Computed values

crystal; space group; case; theory; remark; result; observed
alpha-Zr; #194; +3% [11-20]/[0001] shear strain; HSE06; -; "density of states within about 0.2 eV of the Fermi level 0.612 states/eV per atom; mean Fermi velocity 4.744 10⁵ m/s"; -
Y2Pt2Ni; #71; -; r2SCAN; -; formation energy -1.0 eV/atom; -
double perovskite Cs2NaInCl6; -; lattice parameters set to Cs2AgInCl6 values; MS2; -; computed smallest direct gap 3.729 eV; unstrained Cs2NaInCl6 (Fm-3m): optical gap 4.9 eV (powder, UV-vis absorption)
Pd2Ag3; #12; -; SOGGA; -; volume 15 Å³/atom; -
LaAuO3; #40; -; PBEsol; without LO-TO splitting; highest zone-center phonon 644 cm-1; -
Mg3V2O8; #64; (001) biaxial strain, ε∥ = +1%, ε⊥ = 0; PBEsol; -; "energy relative to the unstrained cell 1.796 meV/atom; mean in-plane stress, positive in tension 2.542 GPa"; -
CaCu2SiTe4; #121; -; PBEsol; -; computed band gap 0.8 eV; -
CsKMg2SbAs; #44; -; LDA; -; "highest zone-centre vibration of the computed cell 297.5 cm⁻¹; energy of mixing from CsKMg2Sb2 and CsKMg2As2 in the P4mm structure 10.01 meV/atom; hole mass (harmonic mean over directions) 0.496 m_e"; -
hexagonal LiIO3; -; (0001)-plane biaxial strain: +1.6%; r2SCAN; without LO-TO splitting; highest zone-center phonon 812 cm-1; unstrained LiIO3 (P63): highest zone-centre phonon 848 cm⁻¹ (single crystal, E1 polar mode, Raman)
ordered Sc0.5Al0.5N; #160; -; LDA; -; volume 12 Å³/atom; -
NbCoGa2; #123; uniaxial [100] strain of -2%; r2SCAN; -; lowest optical phonon at the zone centre (negative if imaginary) 116.0 cm⁻¹; -
AgNCS; #11; -; rVV10; -; "density 3.615 g/cm³; mean distance to the nearest neighbour 1.615 Å; lattice constant a 4.175 Å; lattice constant b 6.466 Å; lattice constant c 5.981 Å; β of the conventional cell 109.2 °"; AgNCS (C2/c): density 3.746 g/cm³